Compound	Symmetry	Case	Functional	Remark	Result	experiment
HCrO2	Pm, #6	-	PBEsol	-	cell parameter a 4.730 angstrom; b 2.979 angstrom; c 5.002 angstrom; density 4.255 g/cm^3; average nearest-neighbor distance 1.390 angstrom; lattice angle β of the conventional cell 109.7 deg	HCrO2 (bracewellite, Pnma): density = 4.286 g/cm³ (X-ray density)
Pt6GaAs	P4/mmm, #123	-	PW91	-	near-Fermi-level density of states (DOS, window half-width ≈ 0.2 eV) 0.702 states/eV per atom	-
Mn2PtPd5	P4/mmm, #123	+1.6% biaxial strain parallel to (110), zero out-of-plane strain	PBEsol	-	near-Fermi-level density of states (DOS, window half-width ≈ 0.2 eV) 1.061 states/eV per atom; degree of spin polarisation around EF 2.45 %; highest spin magnetic moment among all atomic sites 3.871 μ_B; strain-induced change in total energy 9.308 meV/atom; half-trace of the in-plane stress tensor (compression negative) 6.340 GPa	-
V2N	I41/amd, #141	in the Mo2N lattice	PBEsol	-	near-Fermi-level density of states (DOS, window half-width ≈ 0.2 eV) 1.043 states/eV per atom	-
W3MoS2Se6	P3m1	+1.6% biaxial strain in the (0001) plane, other dimensions held	GLLB-SC	-	effective mass of electrons 0.66 m0	-
Hf2Co3Al	P63/mmc, #194	-	PBE	-	cell parameter a 5.066 angstrom; c 7.646 angstrom	-
Au	-	-	PBE	-	volume per atom 18 Å3/atom	volume = 16.88 Å³/atom (293 K, diffraction)
scheelite-type AgTcO4	-	[001] axis strained by +3%, remaining dimensions unchanged	r2SCAN	-	average nearest-neighbor distance 1.866 angstrom; minimum first-shell coordination distance d_min of Ag 2.566 angstrom; first-shell Ag bond distance (max.) 2.576 angstrom	-
BaZrO2Se	P4/mmm	-	LDA	-	ΔHf -2.7 eV per atom	-
VNbO4	P-421m, #113	(110) biaxial strain, ε = -2.4%	PBEsol	-	volume per atom 10 Å3/atom	-
MnS	I-4m2	+1% biaxial strain in the (001) plane	PBEsol	-	volume per atom 19 Å3/atom	unstrained MnS (F-43m): volume = 21.95 Å³/atom (diffraction)
MoTe2	-	atomically thin sheet	PBE	-	WF 4.5 eV	-
CdI2-type FeBr2	P-3m1	-1% uniaxial strain along [11-20]	LDA	-	near-Fermi-level density of states (DOS, window half-width ≈ 0.2 eV) 1.001 states/eV per atom; avg. Fermi velocity vF 1.106 10⁵ m/s; degree of spin polarisation around EF -100 %; highest spin magnetic moment among all atomic sites 3.433 μ_B; strain-induced change in total energy 0.468 meV/atom; σ (uniaxial, tension positive) -0.718 GPa	unstrained FeBr2 (hexagonal, P-3m1): ordered moment = 4.4 μB (for Fe, neutron diffraction)
ZrPI	P3m1, #156	-	r2SCAN+rVV10	-	ΔHf -1.1 eV per atom	-
CsCuCl3	C2221	-	BLYP+D3	doubtful: the gap is so narrow that the bands may be inverted	hole effective mass mh* harmonically averaged over directions 1.968 m0	-
B2 InBi	-	-	LDA	doubtful: it includes the strain energy of another functional's geometry	energy per atom referenced to the Immm structure 52.99 meV/atom	-
InAlN2	R3m	on the lattice of InGaN2	LDA	-	effective mass of electrons 0.11 m0	-
MoP2	C2/m, #12	+1% [010] uniaxial strain	LDA	-	volume per atom 14 Å3/atom	-
CoNi3Si8	Cmmm	+2.25% shear strain between [100] and [001]	MACE-MPA-0 (machine-learned potential)	-	strain-induced change in total energy 0.873 meV/atom; shear stress 0.938 GPa	-
TiMoSi2	Pmn21	+3% shear strain between [001] and [100]	PBEsol	-	average nearest-neighbor distance 2.488 angstrom; minimum first-shell coordination distance d_min of Ti 2.536 angstrom; first-shell Ti bond distance (max.) 2.661 angstrom	-
Hf2TiNb2N5	Immm, #71	(010) biaxial strain, ε = +1.5%	MACE-MPA-0 (machine-learned potential)	-	strain-induced change in total energy 7.148 meV/atom; half-trace of the in-plane stress tensor (compression negative) 6.682 GPa	-
calcite-type InBO3	-	-	PBEsol	-	c33 185.3 GPa; c44 67.86 GPa; Hill-averaged Poisson ratio 0.311; polycrystalline longitudinal sound velocity 6.910 km s⁻¹; vt (polycrystal) 3.622 km s⁻¹; Debye temperature from elastic wave velocities 550.5 K	-
HfZrO4	P-4m2	-	PBE	-	theoretical Eg (direct) 4.337 eV	-
Na2PtC2	P-3m1, #164	-	PW91	doubtful	hole effective mass mh* harmonically averaged over directions 0.531 m0	-